Simulation summary

1. orthorhombic O$_{8}$Pb$_{2}$SiSn [Cmm2, orthorhombic]: SevenNet-0+D3(BJ) (machine-learned potential) bulk elastic modulus 153 GPa
2. Sc2Ti2O7 [Fd-3m]: PBEsol bulk elastic modulus 206 GPa
3. monoclinic titanium platinum nickel silicide (TiPt$_{2}$NiSi$_{4}$) [Pm, monoclinic]: MACE-MPA-0 (machine-learned potential) bulk elastic modulus 152 GPa
4. L12 FePt$_{3}$ [Pm$\bar{3}$m, cubic]: MACE-MPA-0 (machine-learned potential) (remark: not the ground state) bulk elastic modulus 248 GPa
5. rock-salt ZrN [Fm-3m]: PBEsol bulk elastic modulus 270 GPa; vs measured: bulk modulus = 216 GPa (single crystal, from measured single-crystal elastic constants)
6. hexagonal tantalum vanadium nitride (Ta$_{2}$VN$_{3}$) [P$\bar{6}$m2, hexagonal]: PET-OMat-S (machine-learned potential) bulk elastic modulus 315 GPa
7. orthorhombic Fe$_{2}$Co$_{3}$Ag$_{3}$ intermetallic [Pmmm, orthorhombic]: EAM (force field) bulk elastic modulus 140 GPa
8. nitratine (NaNO3) [R-3c]: MACE-MPA-0 (machine-learned potential) bulk elastic modulus 25 GPa; vs measured: bulk modulus = 26.2 GPa
9. monoclinic magnesium manganese oxide (Mg$_{3}$MnO$_{4}$) [C2/m, monoclinic]: PET-OMat-S (machine-learned potential) bulk elastic modulus 144 GPa
10. VTa2Si6 [Fmmm]: SevenNet-l3i5 (machine-learned potential) bulk elastic modulus 233 GPa
11. Ni3Si [Pm-3m]: CHGNet 0.3.0 (machine-learned potential) bulk elastic modulus 217 GPa
12. ScInAl2S6 [R3]: MACE-MPA-0 (machine-learned potential) bulk elastic modulus 86 GPa
13. LuW6Sn6 [P6/mmm]: PET-OMat-S (machine-learned potential) bulk elastic modulus 152 GPa
14. chalcopyrite AgAlS$_{2}$: PBEsol bulk elastic modulus 75 GPa
15. monoclinic barium sulfide (BaS$_{2}$) [C2/c, monoclinic]: PBE bulk elastic modulus 35 GPa
16. hexagonal yttrium nitride (YN) [P6$_{3}$/mmc, hexagonal]: PBEsol bulk elastic modulus 139 GPa
17. monoclinic ordered ZnS$_{0.75}$Te$_{0.25}$ [Cm, monoclinic]: Stillinger-Weber (force field) bulk elastic modulus 86 GPa
18. HfZr2N3 [I4/mmm]: MACE-MPA-0 (machine-learned potential) bulk elastic modulus 258 GPa
19. trigonal C$_{5}$Si$_{4}$Ta [P3m1, trigonal]: MACE-MPA-0 (machine-learned potential) bulk elastic modulus 205 GPa
20. orthorhombic La$_{2}$Na$_{2}$OSb$_{2}$ [Imm2, orthorhombic]: MACE-MPA-0 (machine-learned potential) bulk elastic modulus 48 GPa
21. wurtzite BP [P6$_{3}$mc, hexagonal]: PBE bulk elastic modulus 162 GPa; vs measured: BP (diamond-like, F-43m): bulk modulus = 174 GPa
22. monoclinic Al$_{3}$AsBi$_{3}$In [Cm, monoclinic]: PET-OMat-S (machine-learned potential) bulk elastic modulus 42 GPa
23. NbN [Fm-3m]: revPBE bulk elastic modulus 299 GPa; vs measured: bulk modulus = 292 GPa (single crystal, from measured single-crystal elastic constants)
24. trigonal ordered Si$_{0.5}$Sn$_{0.5}$ [P3m1, trigonal]: PW91 bulk elastic modulus 56 GPa